Calculated properties

Task: estimate the PET-OMAD-S+D3(BJ) (machine-learned potential) result for Sr₂TiHfO₆ (space group Amm2, no. 38) ((001) plane strained biaxially by +1%).
Answer: average volume per atom 12.8 Å3/atom

Task: estimate the PBE+U result for Gd₂NiPtO₆ (space group P2₁/c, no. 14).
Answer: length of lattice vector a 5.390 Å, lattice parameter b 5.777 Å, unit-cell edge length c 9.425 Å and ∠(a, c) of the conventional cell 124.8 deg

Task: estimate the r²SCAN result for Pb2BiTaO6 (space group P4/mmm).
Answer: average volume per atom 15.3 Å3/atom

Task: estimate the PBEsol result for GeC₇ (space group P-43m, no. 215) ((001) plane strained biaxially by -1%).
Answer: average volume per atom 7.0 Å3/atom

Q: What does PBE give for LaCuZr₂O₆ (space group P4/mmm, no. 123)?
A: The electron effective mass m* is 0.41 m_e.

Q: What does HSEsol give for SbAlP₂ (space group P-4m2, no. 115)?
A: The computed band gap is 0.00 eV.

Q: What does LAK give for brannerite-type CuV₂O₆ (space group C2/m, no. 12) (remark: not the ground state)?
A: The maximum local spin moment is 0.709 Bohr magnetons.
Measurements on CuV2O6 (triclinic, P-1) find an ordered moment of 0.7 μB (for Cu, 0 K, powder neutron diffraction with NMR extrapolation).

Q: What does SevenNet-0 (machine-learned potential) give for NbTaCo4 (space group F-43m)?
A: The minimum optical phonon frequency ω_min at the Γ point (imaginary modes negative) is 56.95 cm-1.

Q: What does PBE give for Tm3Mn4Si4 (space group Immm)?
A: The average volume per atom is 16.5 Å3/atom.

Q: What does PBE give for V₂HfMoO₈ (space group Cmmm, no. 65)?
A: The average volume per atom is 11.1 Å3/atom.

Task: estimate the PBEsol result for Al₂AsSb (space group R3m, no. 160) (+3.6% shear, axes [0001] and [1-100]).
Answer: total energy per atom referenced to zero strain 2.973 meV atom⁻¹ and shear stress 1.005 GPa

Task: estimate the PBEsol result for Cr₂WMoN₄ (space group P3m1, no. 156) (P3m1 configuration, 14% heteroatomic pairs).
Answer: computed band gap 0.00 eV

Task: estimate the PBE result for Ti₆Co₃Al₇ (space group Pmm2, no. 25) (+3.6% shear, axes [100] and [010]).
Answer: net magnetic moment μ 0.05 Bohr magnetons per atom

Q: What does RPBE give for RhPt (space group R-3m, no. 166)?
A: The density of states within about 0.2 eV of the Fermi energy is 1.867 states/eV per atom and the average vF is 3.924 10⁵ m/s.

Q: What does PBE give for Co₂Cu₃Al₃ (space group P-6m2, no. 187) (lattice parameters set to Rh₂Cu₃Al₃ values)?
A: The average nearest-neighbour interatomic distance is 2.453 Å and the average distance from the Co site to its 11 nearest neighbors is 2.623 Å.

Task: estimate the r2SCAN+rVV10 result for MoSeTe (space group P6₃mc, no. 186).
Answer: average volume per atom 23.0 Å3/atom